First-principles data

ordered Hf0.25Zr0.75CoPdIn (space group P-43m, cubic) was studied in PBEsol+DMFT, where its theoretical band-gap energy equals 0.00 eV. MoAl5 (space group P321, trigonal) was studied in r2SCAN, where its V/N equals 15.1 Å3/atom. In experiments on it, the volume is 15.45 Å³/atom (diffraction). Within PET-OMat-S (machine-learned potential), Sc3CuAu (space group P2/m, monoclinic) (remark: without LO-TO splitting) is found to have a highest Γ-point phonon frequency of 240 cm-1. EuMg2Ge2 (space group I4/mmm, tetragonal) was studied in HSE06 (remark: doubtful: it includes the strain energy of another functional's geometry), where its ΔEf equals -0.50 eV atom⁻¹.